First-principles data

Task: estimate the r²SCAN result for rock salt ZrC (at p = 6 GPa).
Answer: mean atomic volume 12.8 Å^3/atom
Measurements on ZrC (Fm-3m) at ambient pressure find a volume of 12.98 Å³/atom (298 K, diffraction).